Au2CuSn3 in P6_3/mmc, No. 194, -1.5% biaxial strain in the (0001) plane | r²SCAN | cell volume per atom 21 Å³ per atom
Cs2Pb2Cl3Br3 in Pmmm, +1.6% uniaxial strain along [010] | LDA | CBM effective mass 0.20 m_e
SiGe11 in P3m1 | HSE03 (remark: doubtful: the step to a band edge, which was taken from another method's bands, may not hold here) | calculated bandgap 0.2 eV
Mg2Hg3Te5 in Imm2, No. 44 | SevenNet-l3i5 (machine-learned potential) | cell volume per atom 36 Å³ per atom
NbSiCSn in R3m, No. 160 | rev-vdW-DF2 | D(E) averaged from about 0.2 eV below to about 0.2 eV above E_F 0.583 states/eV per atom | avg. Fermi velocity v_F 4.413 10⁵ m/s
Ba2SrTi3O9 in Cmmm, No. 65, +2% biaxial strain in the (001) plane | SevenNet-l3i5 (machine-learned potential) | cell volume per atom 13 Å³ per atom
ErHfC4 in Pmmm, No. 47, +1% biaxial strain in the (010) plane | PBEsol | cell volume per atom 10 Å³ per atom
rutile titanium dioxide in P4_2/mnm, No. 136, +1.5% biaxial strain in the (100) plane | LDA | cell volume per atom 10 Å³ per atom; vs experiment: unstrained TiO2 (P42/mnm): volume = 10.41 Å³/atom (diffraction)
marcasite-type ruthenium diphosphide, +3% biaxial strain in the (100) plane, other dimensions held | PBEsol (remark: without LO-TO splitting) | highest phonon wavenumber at q = 0 (without LO–TO splitting) 470 cm⁻¹
ScFe2 in Fd-3m | PBEsol | enthalpy of formation -0.3 eV atom⁻¹
ScInAl2N4 in I-4, No. 82, -2.4% uniaxial strain along [001] | r²SCAN | total energy per atom referenced to zero strain 2.095 meV atom⁻¹ | uniaxial stress (tension positive) -2.118 GPa
WZrSe2Te2 in P3m1, No. 156, on the lattice of WReSe2Te2 | rev-vdW-DF2 | D(E) averaged from about 0.4 eV below to about 0.4 eV above E_F 0.511 states/eV per atom
In3AlN4 in P3m1, No. 156 | LDA (remark: doubtful: the gap is so narrow that the bands may be inverted) | CBM effective mass 0.05 m_e
SrAl2B2S7 in R32 | PBE+D3(BJ) | cell volume per atom 26 Å³ per atom
Ca2CuO2Cl2 in I4/mmm | r²SCAN | D(E) averaged from about 0.2 eV below to about 0.2 eV above E_F 0.116 states/eV per atom
Cu3CSe in Amm2 | PBE | a 3.985 Å | unit cell dimension b 6.134 Å | unit-cell parameter c 5.338 Å | ρ 7.168 g/cm³ | average nearest-neighbor distance 2.118 Å
rock-salt ScN in Fm-3m | PBE | cell volume per atom 11 Å³ per atom; vs experiment: volume = 10.94 Å³/atom (diffraction)
TiRhCu2Al8 in P422 | PBEsol | enthalpy of formation -0.2 eV atom⁻¹
NiFe in P4/nmm, No. 129, started as Cmme | PBE | net magnetization 1.6 μ_B/atom; vs experiment: Fe0.5Ni0.5 (alloy, Fm-3m): saturation moment per atom = 1.56 μB (single crystal, 300 K, disordered, volume magnetization)
Fe3Co2 in Fmmm, No. 69, +2% biaxial strain in the (100) plane | MEAM (force field) | total energy per atom referenced to zero strain 5.376 meV atom⁻¹ | direction-averaged in-plane stress σ_ip (positive for tension) 3.778 GPa
Hf3ZrC2N2 in I4/mmm, No. 139, -1.5% biaxial strain in the (001) plane | SevenNet-0 (machine-learned potential) | cell volume per atom 12 Å³ per atom
AlBAs2 in P-62m, No. 189 | LDA | D(E) averaged from about 0.4 eV below to about 0.4 eV above E_F 0.133 states/eV per atom
Ta4OsFe2Ir in R-3m, No. 166, -1.2% uniaxial strain along [0001] | PBE | net magnetization 0.4 μ_B/atom
Zr3NbN4 in Cmmm, +1.12% shear strain between [001] and [010] | PBEsol (remark: without LO-TO splitting) | highest phonon wavenumber at q = 0 (without LO–TO splitting) 541 cm⁻¹